First-principles data

GaCe3N (Pm-3m, No. 221) by DFT (r2SCAN) (remark: doubtful) → longitudinal sound velocity v_l (polycrystalline) 4.066 km s⁻¹, shear sound speed (polycrystalline) 2.537 km s⁻¹, θ_D from the mean sound velocity 290.9 K
Sr4As2O (I4mm, No. 107) by DFT (PBEsol) → lowest zone-center optical phonon frequency (negative if imaginary) 34.71 cm⁻¹
GaMnGe (P4/nmm, No. 129), ε_[100] = -2.4%, uniaxial by vdW-DF → near-Fermi-level density of states (DOS, window half-width ≈ 0.2 eV) 0.508 states/eV per atom, spin polarization ratio near the Fermi energy 36.13 %, largest on-site spin moment 2.560 Bohr magnetons, longitudinal stress in uniaxial tension (+) or compression (−) -1.745 GPa [expt.: unstrained GaMnGe (Cu2Sb type, P4/nmm): ordered moment = 1.66 μB (for Mn, M(I) site)]
WZnN2 (P63/mmc, No. 194) by DFT (r2SCAN) → electron band mass 0.46 m₀
Ga3In2As4Sb (Cm) by DFT (PBEsol) → cell volume per atom 26 Å^3/atom
BaSr5Si2O10 (Fmm2), -2.4% biaxial strain in the (001) plane by HISS+SOC → computed band-gap energy 6.1 eV
HfAu2Cs2Se3S (P1, No. 1) by ωB97X → computed band-gap energy 6.2 eV
Ga7NAs6 (R3m) by PET-OMat-S (machine-learned potential) → lowest zone-center optical phonon frequency (negative if imaginary) 31.60 cm⁻¹
V2ZrB2 (I4/mmm, No. 139) by hybrid DFT (HSE06) → near-Fermi-level density of states (DOS, window half-width ≈ 0.2 eV) 0.309 states/eV per atom
Ga2SrBa2 (P-3m1, No. 164) by DFT (PBEsol) → computed band-gap energy 0.0 eV
HfTa3N4 (Pmmm) by PET-OMAD-S (machine-learned potential) → formation energy from the elements -1.3 eV/atom
Ba3BSbO3 (P63/mmc, No. 194), in the Sr3BSbO3 lattice by hybrid DFT (HSE06) → computed band-gap energy 2.0 eV
TiBa3Se5 (I4/mcm, No. 140) by DFT (PBEsol) → formation energy from the elements -1.8 eV/atom
MnCrCaP2 (I-4m2, No. 119), (100) in-plane biaxial strain of -1.5% by DFT (PBEsol) → magnetic moment per atom 0.6 μB/atom
Cu2TiSi (F-43m, No. 216) by DFT (r2SCAN) → lowest zone-center optical phonon frequency (negative if imaginary) 167.6 cm⁻¹
InGa3N4 (Amm2), -2% biaxial strain in the (001) plane by hybrid DFT (HSE06) → computed band-gap energy 2.0 eV [expt.: In0.25Ga0.75N (alloy, wurtzite, P63mc): band gap = 2.71 eV (film, spectroscopic ellipsometry)]
MgPb3Se2Te2 (R3m, No. 160) by DFT (PBEsol) → cell volume per atom 29 Å^3/atom
Pt2CsSe3 (R-3m, No. 166) by PET-OMat-S (machine-learned potential) → cell volume per atom 30 Å^3/atom
NiPtCo2Cu2 (P4/mmm, No. 123) by SevenNet-l3i5 (machine-learned potential) → cell volume per atom 12 Å^3/atom
Ag2CuSnS4 (I-4) by SevenNet-l3i5 (machine-learned potential) → lowest zone-center optical phonon frequency (negative if imaginary) 32.69 cm⁻¹
Ti2MnFePt4 (Cmmm) by DFT (PBEsol) → cell volume per atom 14 Å^3/atom
Sn2S3Se (P-1, No. 2), (100) in-plane biaxial strain of -0.8% by rVV10 → lowest zone-center optical phonon frequency (negative if imaginary) 59.51 cm⁻¹
Fe2YS3 (P-3m1, No. 164) by DFT (PBEsol) (remark: not the ground state) → shear sound speed (polycrystalline) 2.488 km s⁻¹, θ_D from the mean sound velocity 326.8 K
ReV3 (Fm-3m, No. 225) by M11-L → near-Fermi-level density of states (DOS, window half-width ≈ 0.2 eV) 1.056 states/eV per atom, Fermi velocity averaged over the Fermi surface 4.073 10⁵ m/s
MnCaS2O8 (C2/m, No. 12) by DFT (r2SCAN) → computed band-gap energy 3.6 eV
ZnCa4Ba (P4/mmm, No. 123) by DFT (r2SCAN) → computed band-gap energy 0.0 eV
Nb4Ta3 (I4/mmm, No. 139), (110) in-plane biaxial strain of -1.5% by PET-OMat-S (machine-learned potential) (remark: without LO-TO splitting) → top zone-centre optical mode 199 cm⁻¹
Ru2AlSi (Fm-3m), +0.5% uniaxial strain along [110] by DFT (PBEsol) (remark: without LO-TO splitting) → top zone-centre optical mode 357 cm⁻¹
VTaC2 (R-3m) by DFT (LDA) → near-Fermi-level density of states (DOS, window half-width ≈ 0.2 eV) 0.397 states/eV per atom, Fermi velocity averaged over the Fermi surface 5.009 10⁵ m/s
PbZrLa (P4/nmm, No. 129) by vdW-DF3-opt1 → cell volume per atom 29 Å^3/atom
Mg4Te5O3 (R3, No. 146) by PET-OMAD-S (machine-learned potential) → maximum zone-centre vibrational frequency of the computational cell 409.2 cm⁻¹
Al2B3N4P (Imm2, No. 44) by hybrid DFT (HSE06) → computed band-gap energy 1.9 eV